Simulation summary

DFT-HSE06 predicts that rhombohedral BaIrNiCu (R3m, no. 160) (+0.8% equibiaxial strain in (0001)) has a theoretical band-gap energy of 0.00 eV. DFT-PBEsol predicts that tetragonal SrRuO$_{3}$ (I4/mcm, no. 140) ([001] axis strained uniaxially by +2%) has a theoretical band-gap energy of 0.00 eV. When unstrained SrRuO3 (Pnma) is measured, the band gap is 0 eV (a metal, no gap). RS-DDH+SOC predicts that InBiTa2O8 (P-1) (+1.6% biaxial strain in the (001) plane) has a theoretical band-gap energy of 4.50 eV. DFT-PBEsol predicts that SrMg5Sb4 (P-3m1) has a theoretical band-gap energy of 0.31 eV. DFT (LDA) gives orthorhombic Ca$_{2}$PtP (Amm2, no. 38) a theoretical band-gap energy of 0.00 eV. TASK gives SiH3I (Cmc21) (at 4 GPa) a theoretical band-gap energy of 4.40 eV. DD-r2SCANH gives Pb2Ti3O8 (C2/m) a theoretical band-gap energy of 3.63 eV. DFT-r2SCAN gives tetragonal RbAgCaH$_{4}$ (I4mm, no. 107) a theoretical band-gap energy of 1.96 eV. PBEsol+D3(BJ)+SOC predicts that rhombohedral AgYSSe (R3m, no. 160) (lattice parameters set to NaYSSe values) has a theoretical band-gap energy of 1.24 eV. DFT-r2SCAN predicts that monoclinic LiCuGa$_{2}$Se$_{2}$S$_{2}$ (C2, no. 5) has a theoretical band-gap energy of 1.72 eV. HSE03 gives orthorhombic HfPt$_{3}$Zr$_{4}$N$_{2}$ (Fmmm, no. 69) a theoretical band-gap energy of 0.00 eV. DFT-HSE06 gives Zn3HgS4 (Amm2) a theoretical band-gap energy of 2.24 eV. DFT-PBEsol predicts that tetragonal CuIn$_{3}$P$_{2}$S$_{2}$ (P-4m2, no. 115) has a theoretical band-gap energy of 0.00 eV. WC gives Cs2PtS2 (Immm) a theoretical band-gap energy of 1.11 eV. TASK gives monoclinic ordered Cs$_{0.5}$K$_{0.5}$AsO$_{2}$ (C2, no. 5) a theoretical band-gap energy of 4.04 eV. DFT-HSE06 gives Pd7Sn (Fm-3m) a theoretical band-gap energy of 0.00 eV.